triclinic Zn$_5$CdS$_2$Se$_4$ (P1)
functional: LDA
effective mass of electrons: 0.10 m_e

triclinic C$_{16}$H$_{11}$N$_3$ (P$\bar{1}$)
functional: r²SCAN+D3(BJ)
mean atomic volume: 9.5 Å^3/atom
experiment: volume = 9.89 Å³/atom (293 K, diffraction)

La2Ni4GeSb3 (P-4m2)
functional: LDA
remark: doubtful
near-Fermi-level density of states (DOS, window half-width ≈ 0.2 eV): 0.487 states/eV per atom

orthorhombic NiGaSe$_2$ (Pmm2)
functional: r²SCAN
calculated density: 5.708 g/cm3
average distance from each atom to its closest neighbor: 2.350 Å

triclinic C$_{15}$Bi$_2$O$_{15}$W$_3$ (P$\bar{1}$), P = 1 GPa
functional: r²SCAN+rVV10+SOC
remark: doubtful: the cell isn't fully relaxed
mean atomic volume: 15.6 Å^3/atom
experiment: C15Bi2O15W3 (P-1) at ambient pressure: volume = 17.61 Å³/atom (diffraction)

monoclinic SrCd$_2$Sn$_2$ (P2$_1$/m)
functional: r²SCAN
K$_0$: 46 GPa

Cu7Ag (P-6m2)
functional: r²SCAN
near-Fermi-level density of states (DOS, window half-width ≈ 0.2 eV): 0.328 states/eV per atom

tetragonal CaNiGa$_6$ (P4/mmm)
functional: PBEsol
near-Fermi-level density of states (DOS, window half-width ≈ 0.2 eV): 0.279 states/eV per atom
shear modulus (VRH average): 35.99 GPa
aggregate Young's modulus Y (VRH): 93.54 GPa
single-crystal elastic constant C11: 131.0 GPa
single-crystal elastic constant C12: 34.56 GPa
single-crystal elastic constant C13: 60.61 GPa

triclinic C$_{20}$Br$_{14}$N$_4$ (P$\bar{1}$), P = 3 GPa
functional: rVV10
mean atomic volume: 16.6 Å^3/atom

tetragonal InAlSe$_2$ (I$\bar{4}$2d), P = 2 GPa
functional: r²SCAN
mean atomic volume: 26.0 Å^3/atom

Mn8Te3Se5 (Cm)
functional: rVV10
remark: not the ground state; without LO-TO splitting
top zone-centre optical mode: 268 1/cm

orthorhombic BaSeI (Immm)
functional: PBEsol
effective mass of electrons: 0.82 m_e

rhombohedral ZrMoN$_2$ (R$\bar{3}$m)
functional: PBEsol
ΔE$_f$: -1.14 eV/atom

trigonal Cd$_5$PbS$_3$Se$_3$ (P3m1)
functional: r²SCAN
effective mass of electrons: 0.25 m_e

rhombohedral HgIn$_4$Sb$_4$S (R3m)
functional: PBEsol
mean atomic volume: 33.0 Å^3/atom

β-aluminum titanate, (001) in-plane biaxial strain of -2.4%
functional: HSE06
computed band gap E$_g$: 4.83 eV

tetragonal LuSbO$_4$ (I4$_1$/amd)
functional: DD-PBE0
computed band gap E$_g$: 4.79 eV

tetragonal carbon disulfide (CS$_2$) (P4$_2$/mnm), P = 1.5 GPa
functional: optB88-vdW
mean atomic volume: 22.8 Å^3/atom

MgCuS2 (P3m1)
functional: LDA
remark: without LO-TO splitting
top zone-centre optical mode: 376 1/cm

NaAlS2 (R-3m)
functional: HSE06
ΔE$_f$: -1.07 eV/atom

Na2SeS (P63mc), +1.6% biaxial strain in the (10-10) plane
functional: GW (G0W0 from r²SCAN)
computed band gap E$_g$: 2.69 eV

monoclinic Cu$_2$SiSe$_3$ (Cm)
functional: v2-sregTM
computed band gap E$_g$: 0.00 eV

Sc3Y2Al2N7 (R3m)
functional: r²SCAN
ΔE$_f$: -1.76 eV/atom

Mo2S3 (P21/m), +2.25% biaxial strain in the (001) plane
functional: PET-MAD-S 1.6 (machine-learned potential)
elastic strain energy: 7.490 meV/atom
mean in-plane stress σ$_∥$ (positive = tensile): 3.127 GPa